Al3 Cu2 Sr1 in P6/mmm (on the lattice of SrAg2Al3) was studied in HSE06 hybrid DFT, where its density of states within about 0.2 eV of the Fermi energy equals 0.272 states/eV per atom. Within PET-OMat-S (machine-learned potential), Al1 N2 Nb4 Zn1 in P-6m2 (remark: doubtful: it relaxed to a cell whose proportions differ from the given one's by over 8%; without LO-TO splitting) is found to have an ω_max(Γ) of 511 1/cm. Within G0W0+BSE, Ga1 I1 O6 Pb1 in P312 (-0.5% biaxial strain in the (0001) plane) is found to have a binding energy E_b of the lowest-energy direct exciton of 0.540 eV, an E_opt (first bright exciton) of 4.358 eV and a refractive index n at 589 nm with electron-hole interaction of 2.009. Within r2SCAN meta-GGA, Ga1 In1 P1 Sb1 in Pmm2 (+3% uniaxial strain along [100]) is found to have a strain-induced change in total energy of 6.118 meV per atom and a tension-positive uniaxial stress of 2.365 GPa. Fe2 Mn1 N1 Zn1 in P4/mmm was studied in DFT (PBEsol), where its frequency of the lowest Γ-point optical mode (negative values denote imaginary frequencies) equals 166.9 1/cm. Ba1 H1 Mg1 P1 in P63mc (-1% biaxial strain in the (0001) plane) was studied in WC, where its computed min. direct gap equals 1.517 eV. Sb2S2Se in R-3m was studied in rev-vdW-DF2, where its ΔE_f equals -0.3 eV atom⁻¹. Within WC, Mg5 O6 Zn1 in P-6m2 (+1% biaxial strain in the (11-20) plane) is found to have a computed bandgap energy of 2.7 eV. orthorhombic MgSiN2 in Pna21 (+2.25% biaxial strain in the (100) plane, other dimensions held) was studied in HSE06 hybrid DFT, where its computed min. direct gap equals 5.532 eV. In experiments on MgSiN2 (Pna21), the smallest direct gap is 6.35 eV (film, optical transmittance). C4 Si1 Ta1 Zr2 in P3m1 (at 4.5 GPa) was studied in DFT (PBEsol), where its average volume per atom equals 14 Å³/atom. As1 Ba1 O6 V1 in P312 was studied in MS1, where its ΔE_f equals -2.3 eV atom⁻¹. Au2 Pt1 in P-3m1 was studied in HISS (remark: without LO-TO splitting), where its ω_max(Γ) equals 143 1/cm.